DFT results

PBE+D3(BJ) run on InS in P63/mmc, started as P63/mmc finished: lattice parameter along the a axis = 3.885 Å, c-axis length = 16.15 Å, density = 4.622 g/cm^3, average nearest-neighbor distance = 2.535 Å, smallest separation between any indium atom and another atom = 2.535 Å [experiment: InS (Pnnm): density = 5.18 g/cm³]
rev-vdW-DF2 run on ZnSnS2 in P-6m2, at 1.5 GPa finished: lattice parameter along the a axis = 3.808 Å, c-axis length = 16.43 Å, density = 3.997 g/cm^3, average nearest-neighbor distance = 2.426 Å, distance from zinc to the closest atom in its first coordination shell = 2.226 Å, largest Zn–ligand distance in the first coordination shell = 2.226 Å
DFT-PBE run on AuIn in P3m1 finished: lattice parameter along the a axis = 3.601 Å, c-axis length = 24.77 Å, density = 11.17 g/cm^3, average nearest-neighbor distance = 2.888 Å
DFT (LDA) run on ZrNbN2 in I41/amd, +2% biaxial strain in the (001) plane finished: lattice parameter along the a axis = 4.534 Å, c-axis length = 8.807 Å, density = 7.783 g/cm^3, average nearest-neighbor distance = 2.194 Å, distance from niobium to the closest atom in its first coordination shell = 2.185 Å, largest Nb–ligand distance in the first coordination shell = 2.267 Å
DFT-PBE run on SrCa3Hg2Sn2 in P-4m2, +3% uniaxial strain along [001] finished: lattice parameter along the a axis = 5.505 Å, c-axis length = 7.965 Å, density = 5.822 g/cm^3, average nearest-neighbor distance = 3.372 Å, distance from tin to the closest atom in its first coordination shell = 3.353 Å, largest Sn–ligand distance in the first coordination shell = 4.146 Å
DFT-PBE run on La2FeAl8 in P4/mmm finished: lattice parameter along the a axis = 4.350 Å, c-axis length = 11.61 Å, density = 4.152 g/cm^3, average nearest-neighbor distance = 2.826 Å
DFT-r2SCAN run on ScCu2InO4 in C2/m, +3% biaxial strain in the (010) plane finished: lattice parameter along the a axis = 12.01 Å, cell parameter along the b axis = 3.189 Å, c-axis length = 5.848 Å, density = 5.276 g/cm^3, average nearest-neighbor distance = 1.945 Å, distance from indium to the closest atom in its first coordination shell = 2.187 Å
DFT-PBE run on W2Co6P3 in Pmmn finished: lattice parameter along the a axis = 3.457 Å, cell parameter along the b axis = 12.85 Å, c-axis length = 5.692 Å
DFT-PBEsol run on SiGe in Cm, +1.2% biaxial strain in the (001) plane finished: lattice parameter along the a axis = 13.19 Å, cell parameter along the b axis = 3.979 Å, c-axis length = 6.762 Å, density = 3.836 g/cm^3, average nearest-neighbor distance = 2.401 Å, distance from germanium to the closest atom in its first coordination shell = 2.399 Å
DFT-r2SCAN run on sulvanite-type copper tantalum selenide in P-43m finished: lattice parameter along the a axis = 5.667 Å, density = 6.274 g/cm^3, average nearest-neighbor distance = 2.445 Å, distance from selenium to the closest atom in its first coordination shell = 2.442 Å, largest Se–ligand distance in the first coordination shell = 2.450 Å [experiment: a = 5.661 Å (single crystal, 298 K, single-crystal X-ray diffraction)]
DFT-PBEsol run on HfTi7Si8 in Pm, -4.5% biaxial strain in the (001) plane finished: lattice parameter along the a axis = 4.780 Å, cell parameter along the b axis = 6.954 Å, c-axis length = 6.828 Å, density = 5.400 g/cm^3, average nearest-neighbor distance = 2.411 Å, distance from titanium to the closest atom in its first coordination shell = 2.467 Å
rev-vdW-DF2 run on NbWS4 in P-6m2, -1.6% biaxial strain in the (0001) plane finished: lattice parameter along the a axis = 3.192 Å, c-axis length = 12.29 Å, density = 6.204 g/cm^3, average nearest-neighbor distance = 2.434 Å, distance from tungsten to the closest atom in its first coordination shell = 2.419 Å, largest W–ligand distance in the first coordination shell = 2.419 Å
DFT-PBEsol run on InGaAl2Se6 in Pm finished: lattice parameter along the a axis = 6.133 Å, cell parameter along the b axis = 3.834 Å, c-axis length = 10.99 Å, density = 4.577 g/cm^3, average nearest-neighbor distance = 2.399 Å, cell angle beta (conventional cell) = 90.16 °
DFT-PBE run on MgZnO2 in R-3m finished: lattice parameter along the a axis = 3.042 Å, c-axis length = 14.81 Å, density = 5.108 g/cm^3, average nearest-neighbor distance = 2.135 Å, distance from oxygen to the closest atom in its first coordination shell = 2.122 Å, largest O–ligand distance in the first coordination shell = 2.171 Å
DFT-PBE run on SnGeSiN4 in Pm finished: lattice parameter along the a axis = 8.161 Å, cell parameter along the b axis = 3.152 Å, c-axis length = 8.217 Å, density = 4.920 g/cm^3, average nearest-neighbor distance = 1.817 Å, cell angle beta (conventional cell) = 118.4 °
DFT-PBEsol run on Mg6ZnO7 in R-3m, -1.5% biaxial strain in the (10-10) plane finished: lattice parameter along the a axis = 2.992 Å, c-axis length = 50.34 Å, density = 4.175 g/cm^3, average nearest-neighbor distance = 2.080 Å, distance from magnesium to the closest atom in its first coordination shell = 2.069 Å, largest Mg–ligand distance in the first coordination shell = 2.115 Å